Calculated properties

## rutile FeF2 (space group P42/mnm), +1% biaxial strain in the (001) plane
GGA-PBE results
remark: doubtful: it relaxed to a cell whose proportions differ from the given one's by over 8%
volume per atom: 13 Å³ per atom
lab value: unstrained FeF2 (P42/mnm): volume = 12.16 Å³/atom (diffraction)

## wurtzite BeTe
GGA-PBEsol results
remark: without LO-TO splitting
top zone-centre optical mode: 509 cm⁻¹
lab value: BeTe (F-43m): highest zone-centre phonon = 461 cm⁻¹ (film, Raman scattering)

## GaB2N3 (space group Imm2)
PET-OMAD-S (machine-learned potential) results
bulk modulus B: 291 GPa

## VAlO4 (space group P-421m), at 16 GPa
GGA-PBEsol results
lattice parameter a: 4.462 Å
lattice parameter c: 5.322 Å
volumetric mass density: 4.447 g/cm^3
avg. NN distance r_NN: 1.777 Å
shortest Al–neighbor distance in the first coordination shell: 1.774 Å
longest Al–X distance (X = first-shell neighbor): 1.774 Å

## Mg3Lu (space group Pm-3m)
SevenNet-0 (machine-learned potential) results
ΔH_f: 0.0 eV per atom

## NiCo2Fe3 (space group P4/mmm), -1.2% biaxial strain in the (001) plane
PET-OMat-S (machine-learned potential) results
E_strained − E_unstrained: 0.775 meV atom⁻¹
half-trace of the in-plane stress tensor (compression negative): -0.766 GPa

## ZrNbN2 (space group P3m1), +2.25% shear strain between [0001] and [1-100]
GGA-PBE results
N(E) within ~0.2 eV of E_F: 0.709 states/eV per atom
mean carrier speed at the Fermi energy: 2.876 10⁵ m/s

## NiPdCo (space group P3m1), +3% biaxial strain in the (11-20) plane
GGA-PBEsol results
ε_⊥ (normal to the (11-20) plane): -1.880 %

## B4NP3 (space group R3m)
GFN1-xTB (tight binding) results
bulk modulus B: 192 GPa

## α-MgSO4
GGA-PBEsol results
effective mass of electrons: 0.50 mₑ

## Ni4CoSi10 (space group I4/mmm), -2% uniaxial strain along [100]
GGA-PBEsol results
lattice parameter c: 27.19 Å
volumetric mass density: 4.972 g/cm^3
avg. NN distance r_NN: 2.304 Å
shortest Si–neighbor distance in the first coordination shell: 2.290 Å
longest Si–X distance (X = first-shell neighbor): 2.760 Å
average Poisson strain: 0.747 %

## PdTi2ZrSi4 (space group Pm), +1.5% biaxial strain in the (010) plane, other dimensions held
GGA-PBEsol results
N(E) within ~0.2 eV of E_F: 0.664 states/eV per atom
E_strained − E_unstrained: 6.729 meV atom⁻¹
half-trace of the in-plane stress tensor (compression negative): 4.524 GPa

## Pb2HfNbO6 (space group P4/mmm)
optB88-vdW results
computed E_g: 0.0 eV

## MnCo3 (space group R-3m)
GGA-PBEsol results
magnetization M: 2.0 Bohr magnetons per atom
lab value: Co0.75Mn0.25 (alloy, Fm-3m): saturation moment per atom = 0.5 μB (magnetisation)

## NaAsTe2 (space group P4/mbm), at 1.5 GPa
GGA-PBEsol results
lattice parameter a: 7.135 Å
lattice parameter c: 3.856 Å
volumetric mass density: 5.974 g/cm^3
avg. NN distance r_NN: 2.949 Å
shortest As–neighbor distance in the first coordination shell: 2.865 Å
longest As–X distance (X = first-shell neighbor): 2.865 Å

## Cd3S2Se (space group P3m1), +2% uniaxial strain along [0001]
MACE-MPA-0 (machine-learned potential) results
E_strained − E_unstrained: 1.942 meV atom⁻¹
tension-positive uniaxial stress: 1.159 GPa